crystal; symmetry; case; functional; remark; result; lab value
spinel magnesium orthosilicate; -; gallium incorporated on the silicon sublattice, x_Ga = 25%; HSE06; -; "computed widest band gap in the vicinity of the Fermi level 5.615 eV; computed HOMO-LUMO gap 0.000 eV; total spin magnetic moment of the cell 1 Bohr magnetons; highest spin magnetic moment among all atomic sites 0.199 Bohr magnetons"; undoped Mg2SiO4 (forsterite, Pnma): band gap = 8.7 eV (300 K, normal-incidence specular reflectance)
ordered Sc0.8Al0.2N; R-3m; neutral scandium vacancy (site 2 of 2), 40-atom simulation cell; PBE; doubtful; total spin magnetic moment of the cell 1.026 Bohr magnetons; -
β-diniobium nitride; -; tantalum incorporated on the niobium sublattice, x_Ta = 5.56%; PBEsol; -; "a-axis lattice constant 5.265 Å; lattice constant c 4.939 Å; average of the 3 shortest interatomic distances from the doping site 2.140 Å; lattice volume change on a per-atom basis 0.001 %"; -
Na6GeSe; P-6m2; neutral sodium vacancy (9-fold site), 24-atom simulation cell; PW91; -; average DOS within approximately ±0.4 eV of the Fermi level 0.301 states/eV per atom; -
B2 MgAu; Pm-3m; -; PBEsol; -; "isotropically averaged Drude plasma energy 8.855 eV; orientationally averaged ρλ figure of merit 8.674 10⁻¹⁶ Ω m²; polycrystalline Poisson's ratio ν (Hill average) 0.342; longitudinal sound speed in the polycrystalline material 3.601 km s⁻¹; aggregate shear-wave velocity V_S 1.764 km s⁻¹; Debye temperature from elastic wave velocities 228.2 K"; -
WN; P63/mmc; -; PW91; -; average DOS within approximately ±0.4 eV of the Fermi level 0.355 states/eV per atom; -
ordered Sc0.25Ga0.25Al0.5N; Pmm2; -; PBE0; -; "computed widest band gap in the vicinity of the Fermi level 3.618 eV; computed HOMO-LUMO gap 3.618 eV"; -
ordered InTe0.25Se0.625S0.125; Pm; two-dimensional (2D) nanosheet, layer count 2; MACE-MPA-0+D3(BJ) (machine-learned potential); -; cleaving energy 0.30 J/m²; -
ordered InP0.25As0.5Sb0.25; Amm2; neutral antimony antisite on the phosphorus site, 32-atom simulation cell; PBE; -; "mean outward relaxation of the nearest neighbours around the defect 0.193 Å; largest host-atom relaxation distance 0.202 Å"; -
anti-Ruddlesden-Popper Ca4P2O(100) slab; -; 9.0-Å-thick slab; PBE+D3(BJ); doubtful: it includes the strain energy of another functional's geometry; surface energy 1.07 J/m²; -
ordered Sb2S0.5Se1.5Te; Cm; two-dimensional (2D) nanosheet, layer count 2; LDA; doubtful: the gap is so narrow that the bands may be inverted; directionally averaged hole effective mass (harmonic mean) 0.722 m_0; -
CdMgZn2O4; Amm2; -; PBE; -; directionally averaged hole effective mass (harmonic mean) 0.528 m_0; -
Cu2SeS3; Pm; -; PBE; -; V/N 17.6 Å3/atom; -
TiNbC2; R-3m; molybdenum incorporated on the niobium sublattice, substitution level 1/7; PBEsol; -; average DOS within approximately ±0.4 eV of the Fermi level 0.329 states/eV per atom; -
TiMoPt2Ni2(010) slab; Cm; 6.8-Å-thick slab; r²SCAN; -; average DOS within approximately ±0.2 eV of the Fermi level 0.997 states/eV per atom; -
CoNiSi4(100) slab; Pmmn; 5.7-Å-thick slab; LDA; -; average DOS within approximately ±0.2 eV of the Fermi level 0.491 states/eV per atom; -
Ti3Hf2C2N3; I4/mmm; -; MACE-MPA-0 (machine-learned potential); -; formation energy -1.43 eV atom⁻¹; -
SnPbSeTe; P4/nmm; (100) surface, 4.4 Å film; PBE; -; computed direct gap E_g,dir 1.239 eV; -
NbZrZn2; Cmm2; -; PBE; -; V/N 17.5 Å3/atom; -
lead(II) chloride (PbCl2); -; tellurium incorporated on the chlorine sublattice in a sheet, x_Te = 12.5%; LAK; doubtful; workfunction 6.42 eV; -
Ge3C(11-20) slab; P3m1; 9.0-Å-thick slab; PBE; -; average DOS within approximately ±0.2 eV of the Fermi level 0.176 states/eV per atom; -
orthorhombic Ag3Sn(100) slab; -; 9.6-Å-thick slab; LDA; -; average DOS within approximately ±0.2 eV of the Fermi level 0.264 states/eV per atom; -
CaMgZn4As4; P2/m; -; PBEsol; -; "a-axis lattice constant 6.803 Å; unit cell dimension b 4.081 Å; lattice constant c 7.045 Å"; -
cubic perovskite RbMgF3; Pm-3m; neutral F vacancy, 35-atom cell; PBE; -; "computed widest band gap in the vicinity of the Fermi level 5.132 eV; computed HOMO-LUMO gap 0.746 eV"; -
scheelite hafnium germanate(001) slab; -; 7.9-Å-thick slab; PBE0@PBE; -; computed band-gap energy 6.07 eV; -
IrNiSi2; Pmn21; -; PBE; -; average DOS within approximately ±0.4 eV of the Fermi level 0.222 states/eV per atom; -
CdAl2Se4; Fd-3m; As substituting for Se, 12.5% As; PBE+D3; -; "computed widest band gap in the vicinity of the Fermi level 0.797 eV; computed HOMO-LUMO gap 0.000 eV"; undoped CdAl2Se4 (I-4): band gap = 2.95 eV (single crystal, 295 K, transmittance and reflectance)
Pb4S3O; -; sheet; MACE-MPA-0 (machine-learned potential); doubtful: the cell and its end members may not have kept one structure; enthalpy of mixing from the two-dimensional end members PbO and PbS of the same structure type 56.18 meV/atom; -
indium nitride (InN); -; (110)-oriented slab, ~11 Å thick, outermost In replaced by Al; PBE0@PBE; -; CBM depth below vacuum 4.66 eV; -
eta-AuSn4; Ccce; (001) surface, 13.1 Å film; PBEsol; -; surface energy 0.62 J/m²; -
ordered MgGe0.5Si0.5N2; Pc; neutral germanium antisite on the magnesium site (site 2 of 2), 32-atom simulation cell; PBEsol; -; "computed widest band gap in the vicinity of the Fermi level 1.638 eV; computed HOMO-LUMO gap 1.625 eV"; -
CuAu-I ordered In0.5Ga0.5As; P-4m2; -; B3LYP; -; "computed widest band gap in the vicinity of the Fermi level 1.323 eV; computed HOMO-LUMO gap 1.323 eV"; In0.5Ga0.5As (alloy, F-43m): band gap = 0.72 eV (polycrystal, 300 K, direct, n = 5e16 to 2.5e18 cm-3, photoconductivity)